Computed values

Al3Ga3As5Sb [#156] | HSE06 | calculated smallest direct gap: 0.515 eV
wurtzite cadmium(II) sulfide, -1.5% biaxial strain in the (0001) plane | PBE | calculated smallest direct gap: 1.054 eV; vs measured: unstrained CdS (wurtzite, P63mc): band gap = 2.5 eV
CdZnSSe [P3m1], at 4 GPa | HSE06@PBE | calculated smallest direct gap: 1.592 eV; vs measured: Cd0.5Zn0.5S0.5Se0.5 (wurtzite, P63mc): band gap = 2.45 eV (film, 300 K, optical transmission)
orthorhombic-I hafnium dioxide [#61], +1.6% biaxial strain in the (100) plane | LAK | calculated smallest direct gap: 4.715 eV; vs measured: unstrained HfO2 (phase not stated): smallest direct gap = 5.9 eV
sodium lanthanum titanate [#225], on the lattice of NaLaHf2O6 | HSE06 | calculated smallest direct gap: 2.833 eV
stannic oxide [#227] | PBE | calculated smallest direct gap: 1.865 eV; vs measured: SnO2 (rutile, P42/mnm): band gap = 3.8 eV (powder, UV-vis-NIR diffuse reflectance)
CaB2SnO6 [R-3], at 12 GPa | HSE06@PBE | calculated smallest direct gap: 6.778 eV
SnGe10Si [#6], +2.25% shear strain between [001] and [010] | LAK | calculated smallest direct gap: 0.419 eV